DFT results

Zr₃MoRu₂Si₃ (Cm, monoclinic) by DFT-r2SCAN -> lattice constant a 6.963 Å, lattice constant b 11.87 Å, lattice constant c 3.506 Å
Ti₅Si₄ (P4₁2₁2, tetragonal), Sb_{Si} center (site 2 of 2), 1 in every 16 substituted by DFT-r2SCAN -> lattice constant a 6.727 Å, lattice constant c 12.22 Å, mean distance from the doped site to its 9 nearest neighbours 2.754 Å, change in volume per atom 1.746 %
Ir₃PtGa₄ (P4/mmm, tetragonal) by DFT-r2SCAN -> lattice constant a 2.902 Å, lattice constant c 13.43 Å
Y2PdGa (Fm-3m) by DFT-r2SCAN -> lattice constant a 7.088 Å, density 6.601 g/cm³, mean distance to the nearest neighbour 3.069 Å, shortest distance between two atoms 3.069 Å
MgNi₃ (P4̄m2, tetragonal) by DFT-r2SCAN -> lattice constant a 4.694 Å, lattice constant c 6.659 Å
AuCuTeSe₃ (P2₁/m, monoclinic) by DFT-r2SCAN -> lattice constant a 4.746 Å, lattice constant b 7.522 Å, lattice constant c 8.287 Å
Ba₂Cu₄AsSb₃ (C222, orthorhombic), Cd_{Sb} center (4-fold site), 1 in every 9 substituted by DFT-r2SCAN -> lattice constant a 6.537 Å, lattice constant b 6.542 Å, lattice constant c 10.63 Å, mean distance from the doped site to its 4 nearest neighbours 2.687 Å, change in volume per atom -0.162 %
Ti₃TaAl₂C₂ (P3m1, trigonal) by DFT-r2SCAN -> lattice constant a 3.052 Å, lattice constant c 13.81 Å, density 5.999 g/cm³, mean distance to the nearest neighbour 2.304 Å, shortest distance between two atoms 2.098 Å
PtNiF₂ (R3̄m, rhombohedral) by DFT-r2SCAN -> lattice constant a 2.765 Å, lattice constant c 27.30 Å, density 8.042 g/cm³, mean distance to the nearest neighbour 2.163 Å, shortest distance between two atoms 1.962 Å
monoclinic H₂CdO₂, Ag_{Cd} center, 1 in every 6 substituted by DFT-r2SCAN -> lattice constant a 6.593 Å, lattice constant b 10.16 Å, lattice constant c 3.397 Å, change in volume per atom -0.607 %
CdZn₂O₃ (I4̄m2, tetragonal), Ga_{Zn} center, 1 in every 10 substituted by DFT-r2SCAN -> lattice constant a 3.309 Å, lattice constant c 14.44 Å, mean distance from the doped site to its 4 nearest neighbours 1.873 Å, change in volume per atom 0.303 %
InSb-IV (Cmcm, orthorhombic), Mo_{In} center (site 1 of 2), 1 in every 12 substituted by DFT-PBEsol -> lattice constant a 5.971 Å, lattice constant b 6.161 Å, lattice constant c 17.19 Å, mean distance from the doped site to its 8 nearest neighbours 3.021 Å, change in volume per atom -3.269 %
CaTaIr (P4/nmm, tetragonal) by DFT-r2SCAN -> lattice constant a 4.482 Å, lattice constant c 7.022 Å, density 9.727 g/cm³, mean distance to the nearest neighbour 2.785 Å, shortest distance between two atoms 2.562 Å
L12 NbRh₃, Na_{Nb} center, dopant: Na, 25% by DFT-r2SCAN -> lattice constant a 3.869 Å, mean distance from the doped site to its 12 nearest neighbours 2.773 Å, change in volume per atom 0.199 %
Yb2CN2O2 (P-3m1) by DFT-r2SCAN -> lattice constant a 3.644 Å, lattice constant c 8.155 Å; vs measured: a = 3.641 Å (powder X-ray diffraction)
NbS (P3m1), Sc substituting for Nb, 1 in 18 by DFT-r2SCAN -> lattice constant a 3.308 Å, lattice constant c 3.315 Å, mean distance from the doped site to its 6 nearest neighbours 2.539 Å, change in volume per atom 0.562 %